Computed values

hybrid DFT (HSE06) gives NbMoAg2Al4 (space group #115) a volume of 16.0 Å³ per atom.
PET-OMAD-S (machine-learned potential) gives Zr4GaGeC2 (space group #187) (remark: without LO-TO splitting) a highest zone-center phonon frequency of 580 cm⁻¹.
Measurements on HfTiO4 (orthorhombic, Pbcn) find an optical gap of 3.42 eV (film, as deposited, indirect allowed transition, XPS Hf:Ti 0.48:0.52, optical absorption). hybrid DFT (HSE06) predicts that HfTiO4 (space group I41/amd) has a calculated band gap of 5.24 eV.
DFT-PBEsol predicts that TaRhSn (space group F-43m) (+4.5% biaxial strain in the (001) plane) has an energy relative to the unstrained cell of 61.38 meV/atom and a mean in-plane stress, positive in tension of 11.13 GPa.
Experiment gives BaO (Fm-3m) an electronic permittivity of 3.83. Experiment gives BaO (rock-salt, Fm-3m) a refractive index of 1.98 (at 589 nm). DFT-PBEsol gives BaO (space group #194) a lowest optical phonon at the zone centre (negative if imaginary) of 75.87 cm⁻¹, a mean electronic relative permittivity of 3.728, a long-wavelength refractive index (mean over directions) of 1.931 and a birefringence (extraordinary less ordinary index) of -0.007.
hybrid DFT (HSE06) predicts that Hf2GaO (space group R3m) has a formation energy of -1.34 eV per atom.
DFT (r2SCAN) gives Ba2SH2 (space group #164) (at 3 GPa) a calculated smallest direct gap of 2.616 eV.
DFT-PBEsol gives Ta4Al3GaB4 (space group Cm) (remark: doubtful: it relaxed to a cell whose proportions differ from the given one's by over 8%) a density of states within about 0.4 eV of the Fermi level of 0.357 states/eV per atom, a shear modulus (Hill average) of 128.6 GPa, a Young's modulus (Hill average) of 318.4 GPa, a highest zone-centre vibration of the computed cell of 799.6 cm⁻¹, an energy of mixing from TaAlB and TaGaB in the Cmcm structure of -1.096 meV/atom and a Poisson's ratio (Hill average) of 0.238.
DFT (r2SCAN) predicts that TaNO (space group C2/m) (-2.4% biaxial strain in the (100) plane) has a static dielectric constant of 30.7.
DFT-PBEsol gives MnRu2As (space group Fm-3m) a bulk modulus of 244 GPa.
DFT (LDA) predicts that WPtS3Se (space group P3m1) has a density of states within about 0.2 eV of the Fermi level of 0.159 states/eV per atom.
DFT (LDA) predicts that NiAu3In8 (space group #221) has a formation energy of -0.25 eV per atom.
PET-OMat-S (machine-learned potential) gives Sc3Ag2 (space group P-3m1) a volume of 22.9 Å³ per atom.
rVV10 gives Mg3CuGa3Ge2 (space group #189) a volume of 18.7 Å³ per atom.
SOGGA11 gives ordered Mg0.25Cd0.25Hg0.5S (space group #6) a volume of 27.3 Å³ per atom.
r2SCAN+D3(BJ) predicts that ordered In0.75Ga0.25Se0.5S0.5 (space group #8) (at 3 GPa) has a calculated band gap of 1.13 eV.